Task: estimate the r2SCAN result for V2O [P-3m1] (in the Ti2O lattice).
Answer: lowest optical phonon at the zone centre (negative if imaginary) -136.0 cm⁻¹

Task: estimate the HSE06 result for Sr3Sc2Cu2O5S2 [I4/mmm] (in the Sr3Sc2Cu2O5Se2 lattice).
Answer: computed band gap 2.72 eV
In the lab, unstrained Sr3Sc2Cu2O5S2 (I4/mmm) shows an optical gap of 3.1 eV (at an unstated temperature).

Q: What does r2SCAN give for CaMgLa2 [Fm-3m]?
A: The resistivity at 300 K is 60.9 μΩ cm.

Q: What does PET-OMat-S (machine-learned potential) give for CsKAuP [P21/m]?
A: The energy of formation is -0.48 eV per atom.

Task: estimate the r²SCAN+rVV10 result for Ra2YMoO6 [Fm-3m] (biaxial ε_∥ = +0.75%, (001) plane).
Answer: volume 15.2 Å³ per atom

Q: What does LDA (VWN) give for Mg2Pd2Al [C2/m]?
A: The computed band gap is 0.00 eV.

Task: estimate the r2SCAN result for HfNi2As2 [P-3m1].
Answer: resistivity times mean free path, ρλ (along c) 11.11 10⁻¹⁶ Ω m²

Q: What does HISS give for Ag2CdGeTe4 [I-4]?
A: The hole mass (harmonic mean over directions) is 0.249 m_e.